First-principles data

NaInF4 [P3] was studied in r2SCAN, where its modulus of rigidity equals 42.4 GPa and its elastic modulus equals 111 GPa. In the lab, Sr2Co2O5 (Ima2) shows a volume of 13.36 Å³/atom (diffraction). Sr2Co2O5 [P4/mbm] was studied in r²SCAN+U, where its atomic volume equals 13.0 A^3/atom. MnIn2CrO7 [C2/m] was studied in r²SCAN+U, where its crystal density equals 6.41 g/cm^3 and its energy relative to competing phases equals 45 meV atom⁻¹. CaFe4Al8 [I4/mmm] was studied in r2SCAN, where its magnetic moment equals 0.61 Bohr magnetons per atom. Na2Cd2O3 [C2] was studied in r2SCAN, where its crystal density equals 5.19 g/cm^3, its energy relative to competing phases equals 62 meV atom⁻¹ and its cohesive energy (E_coh) equals 3.10 eV/atom. Within HSE06, LiCuGa2Te4 [I-42m] is found to have a computed band gap of 1.04 eV. Sb3O4Cl [P2/c] was studied in PBE, where its crystal density equals 5.01 g/cm^3, its energy relative to competing phases equals -1 meV atom⁻¹ and its cohesive energy (E_coh) equals 4.00 eV/atom. Co2TaSi [Fm-3m] was studied in r2SCAN, where its crystal density equals 10.85 g/cm^3, its cohesive energy (E_coh) equals 5.87 eV/atom and its D(E_F) equals 0.261 per eV per atom.